Simulation summary

Calculations on TaW<sub>2</sub> (No. 227) with DFT (PBE) yield a cell volume per atom of 18 Å³ per atom.
Calculations on Rb<sub>2</sub>FeO<sub>4</sub> (No. 164) with r2SCAN+U yield a cell volume per atom of 19 Å³ per atom.
Calculations on (PF<sub>3</sub>)(P<sub>2</sub>O<sub>2</sub>F<sub>4</sub>) (No. 1) with r2SCAN+D4 yield a cell volume per atom of 16 Å³ per atom.
Calculations on BaPb<sub>2</sub>F<sub>6</sub> (No. 139) with HSEsol yield a cell volume per atom of 18 Å³ per atom.
Calculations on KAgCuO4 (C2/m) with r2SCAN meta-GGA yield a cell volume per atom of 16 Å³ per atom.
With r2SCAN+rVV10, we obtain for TaNbO<sub>5</sub> (No. 9) a cell volume per atom of 12 Å³ per atom.
Calculations on CsH (No. 227) with r2SCAN+rVV10 yield a cell volume per atom of 31 Å³ per atom. Experimentally, CsH (Fm-3m) has a volume of 32.40 Å³/atom (diffraction).
Calculations on (NH<sub>2</sub>S<sub>2</sub>Cl)<sub>2</sub>(S<sub>2</sub>Cl<sub>2</sub>)(Cl<sub>2</sub>)<sub>2</sub> (No. 5) with r2SCAN+D4 yield a cell volume per atom of 23 Å³ per atom.
Calculations on KHfReO6 (P4/nmm) with r2SCAN meta-GGA yield a cell volume per atom of 14 Å³ per atom.
With r2SCAN meta-GGA, we obtain for tetragonal CeFe₂P₂ (I4/mmm, no. 139) a cell volume per atom of 15 Å³ per atom.
Calculations on BaSi2 (P4332) with DFT (PBE) yield a cell volume per atom of 26 Å³ per atom. Experiment gives BaSi2 (P-3m1) a volume of 25.20 Å³/atom (diffraction).
With r2SCAN meta-GGA, we obtain for LiNiCrO<sub>4</sub> (No. 74) a cell volume per atom of 10 Å³ per atom.
Calculations on orthorhombic LiInS<sub>2</sub> with r2SCAN+rVV10 yield a cell volume per atom of 23 Å³ per atom. Experiment gives LiInS2 (Pna21) a volume of 22.43 Å³/atom (diffraction).
With r2SCAN meta-GGA, we obtain for SrCaPb (No. 62) a cell volume per atom of 36 Å³ per atom. Measurements on it find a volume of 35.84 Å³/atom (diffraction).
With r2SCAN+rVV10, we obtain for CuGe<sub>2</sub>O<sub>5</sub>(OH) (No. 31) a cell volume per atom of 9 Å³ per atom.
With r2SCAN meta-GGA, we obtain for V<sub>5</sub>Ge<sub>2</sub>Si (No. 140) a cell volume per atom of 14 Å³ per atom.
With r2SCAN meta-GGA, we obtain for CuCrVO5 (C2/c) a cell volume per atom of 11 Å³ per atom.
Calculations on NOI (No. 62) with r2SCAN+D4 yield a cell volume per atom of 27 Å³ per atom.
Calculations on LiTlPo (No. 186) with r2SCAN+rVV10 yield a cell volume per atom of 29 Å³ per atom.
Calculations on SrBr (Ibam) with r2SCAN meta-GGA yield a cell volume per atom of 37 Å³ per atom.
With r2SCAN+rVV10, we obtain for LiOH·H<sub>2</sub>O (No. 40) a cell volume per atom of 7 Å³ per atom. Experimentally, LiH3O2 (C2/m) has a volume of 7.59 Å³/atom (diffraction).
Calculations on LiBaVO<sub>4</sub> (No. 173) with r2SCAN+rVV10 yield a cell volume per atom of 15 Å³ per atom.
With r2SCAN meta-GGA, we obtain for Lu<sub>5</sub>Os<sub>3</sub>Ir<sub>8</sub>B<sub>2</sub> (No. 38) (no spin) a cell volume per atom of 16 Å³ per atom.
With r2SCAN meta-GGA, we obtain for Ta<sub>5</sub>W<sub>2</sub>Re<sub>2</sub>Sn (No. 166) a cell volume per atom of 17 Å³ per atom.